{"compound": "γ-P3N5", "system": "+1.2% biaxial strain in the (001) plane", "measured": "unstrained P3N5 (Imm2): volume = 9.25 Å³/atom (diffraction)", "method": "GGA-PBEsol", "volume [Å³/atom]": 9.5}
{"compound": "AlB3N4", "space_group": "Imm2", "method": "GFN1-xTB (tight binding)", "remark": "doubtful: it relaxed to a cell whose proportions differ from the given one's by over 8%", "theoretical band gap [eV]": 0.64}
{"compound": "Au2Zn", "space_group": "Fd-3m", "method": "PET-MAD-S 1.6 (machine-learned potential)", "remark": "without LO-TO splitting", "highest zone-center phonon [cm-1]": 246}
{"compound": "K8SeO3", "space_group": "Pm-3m", "method": "MACE-MPA-0+D3(BJ) (machine-learned potential)", "volume [Å³/atom]": 25.4}
{"compound": "TiNb2N3", "space_group": "C2/m", "method": "PET-OMat-S (machine-learned potential)", "remark": "without LO-TO splitting", "highest zone-center phonon [cm-1]": 598}
{"compound": "CaCu2P2", "space_group": "No. 139", "method": "GGA-PBEsol", "resistivity times mean free path, ρλ (along c) [10⁻¹⁶ Ω m²]": 16.80}
{"compound": "InScO3", "space_group": "No. 160", "method": "GGA-PBE", "formation energy [eV/atom]": -2.46}
{"compound": "Ca3SnCl8", "space_group": "No. 156", "method": "LDA", "elastic constant C13 [GPa]": 16.15, "elastic constant C33 [GPa]": 24.78, "elastic constant C44 [GPa]": 9.14, "Poisson's ratio (Hill average)": 0.299}
{"compound": "Cu4PbP10", "space_group": "No. 160", "method": "r²SCAN", "remark": "doubtful: it includes the strain energy of another functional's geometry", "formation energy [eV/atom]": -0.18}
{"compound": "SiO2", "space_group": "No. 5", "method": "GGA-PBEsol", "shortest distance from Si to another atom [Å]": 1.611}
{"compound": "zinc-blende CdTe", "space_group": "No. 216", "measured": "band gap = 1.44 eV", "method": "GW (G0W0@PBE)", "theoretical band gap [eV]": 1.26}
{"compound": "hexagonal Li3P", "system": "+2% biaxial strain in the (0001) plane", "method": "GGA-PBEsol", "strain normal to the (0001) plane [%]": -0.131}
{"compound": "matlockite-type BaFI", "measured": "volume = 28.74 Å³/atom (diffraction)", "method": "r²SCAN", "volume [Å³/atom]": 29.3}
{"compound": "W2CoPt", "space_group": "No. 25", "system": "at 4 GPa", "method": "GGA-PBEsol", "density of states within about 0.2 eV of the Fermi level [states/eV per atom]": 0.554, "mean Fermi velocity [10⁵ m/s]": 4.535}
{"compound": "double perovskite Cs2CuBiCl6", "method": "optB88-vdW", "electron effective mass [m_e]": 0.38}
{"compound": "AlSb", "system": "sheet", "method": "LDA (VWN)", "density of states within about 0.2 eV of the Fermi level [states/eV per atom]": 0.504}
{"compound": "VBrCl", "space_group": "No. 8", "system": "+0.5% uniaxial strain along [100]", "method": "optB88-vdW", "magnetic moment [μB/atom]": 0.00}
{"compound": "ordered Ge0.9Si0.1", "space_group": "No. 44", "method": "r²SCAN", "remark": "doubtful: it includes the strain energy of another functional's geometry", "formation energy [eV/atom]": 0.01}
{"compound": "RhNiCuAl3", "space_group": "No. 99", "method": "PET-OMat-S (machine-learned potential)", "formation energy [eV/atom]": -0.65}
{"compound": "CoAl3", "space_group": "No. 123", "method": "LDA", "bulk modulus [GPa]": 115}
{"compound": "GaAlPSb", "space_group": "Pmm2", "method": "GGA-PBE", "remark": "without LO-TO splitting", "highest zone-center phonon [cm-1]": 377}
{"compound": "rock-salt LaS", "measured": "volume = 24.24 Å³/atom (diffraction)", "method": "GGA-PBEsol", "volume [Å³/atom]": 24.5}
{"compound": "cubic antiperovskite Ca3GeO", "method": "GGA-PBEsol", "formation energy [eV/atom]": -1.61}
{"compound": "HfVCSi", "space_group": "R3m", "method": "SevenNet-l3i5 (machine-learned potential)", "remark": "doubtful: it relaxed to a cell whose proportions differ from the given one's by over 8%", "bulk modulus [GPa]": 199}